DFT results

With GGA-PBE, we obtain for InAlSb2 [P-4m2] a c33 of 64.66 GPa, a c44 of 30.68 GPa, a Poisson's ratio (Voigt–Reuss–Hill average) of 0.265, an estimated Vickers hardness (empirical correlation) of 3.645 GPa, a longitudinal wave velocity of the polycrystalline aggregate of 3.944 km/s and a transverse acoustic velocity vT in polycrystalline form of 2.229 km/s. Calculations on MnVO3 [#148] (under 1.5 GPa) with GGA-PBE yield a theoretical bandgap of 0.00 eV. Calculations on GaAl2N3 [#156] (+2% uniaxial strain parallel to [0001]) with r2SCAN+D3(BJ) yield an average electron effective mass of 0.26 mₑ. With PET-OMat-S (machine-learned potential), we obtain for PtPd2NiGe4 [#6] a volume of 16.0 Å³/atom. Calculations on an isolated sheet of VSnSe4 (uniaxial ΔL/L0 = +1% along the in-plane direction orthogonal to a shortest lattice vector) with SevenNet-l3i5 (machine-learned potential) yield an elastic strain energy of 0.508 meV/atom and a uniaxial stress (tension positive) of 0.406 N/m. Calculations on WTi2CrN4 [#164] with SevenNet-0 (machine-learned potential) (remark: not the ground state) yield a c11 of 507.8 GPa, a c12 of 386.5 GPa, a c13 of 300.7 GPa, a c33 of 587.3 GPa and a c44 of -30.92 GPa. Calculations on Bi2RuFeO6 [#146] (biaxially strained by +2% in the (0001) plane) with GGA-PBEsol (remark: doubtful) yield a spin polarization near the Fermi level of 39.17 %. Calculations on V4Zn5 [#139] (biaxially strained by -0.8% in the (001) plane) with WC yield a N(E) within ~0.2 eV of EF of 0.708 states/eV per atom. Measurements on Li (R-3m) find a = 3.101, c = 22.765 Å (20 K, diffraction). Measurements on Li (Im-3m) find a density of 0.534 g/cm³ (specific gravity). Calculations on Sm-type Li with GGA-PBEsol yield an a-axis lattice constant of 3.057 Å, a cell length c of 22.30 Å, a volumetric mass density of 0.575 g cm⁻³, a ⟨dNN⟩ of 3.042 Å and a minimum pair distance r_min around Li sites of 3.042 Å. With PBE+D3(BJ), we obtain for BaMg2Sb2 [#164] a theoretical bandgap of 0.94 eV. With rev-vdW-DF2, we obtain for NbW2Mo3S6Se6 [#189] (-3% uniaxial strain parallel to [0001]) (remark: doubtful) a N(E) within ~0.4 eV of EF of 0.187 states/eV per atom. With GGA-PBE, we obtain for Ba2TiSnO6 [#123] (biaxially strained by +0.5% in the (001) plane) an a-axis lattice constant of 4.140 Å, a cell length c of 8.170 Å, a volumetric mass density of 6.372 g cm⁻³, a ⟨dNN⟩ of 2.196 Å, a shortest Ti nearest-neighbour distance of 1.962 Å and a d_max from Ti to its first coordination shell of 2.070 Å. Experimentally, MgZnO2 (alloy, P63mc) has a band gap of 4.5 eV (film). With revPBE, we obtain for MgZnO2 [R-3m] (+2.4% biaxial strain in the (0001) plane, other dimensions held) a theoretical bandgap of 2.50 eV. Calculations on AlGa4PAs4 [#8] with PBEsol+D3 yield a volume of 22.3 Å³/atom. Calculations on Al2TaNbO8 [#8] (biaxially strained by +1.5% in the (001) plane) with WC yield an elastic strain energy of 6.285 meV/atom and a direction-averaged in-plane stress σip (positive for tension) of 5.509 GPa. With PBE+D3(BJ), we obtain for CuAlCl4 [P2/m] (-2.4% uniaxial strain along [100]) an elastic strain energy of 1.270 meV/atom and an axial stress under uniaxial loading (tensile positive) of -0.687 GPa.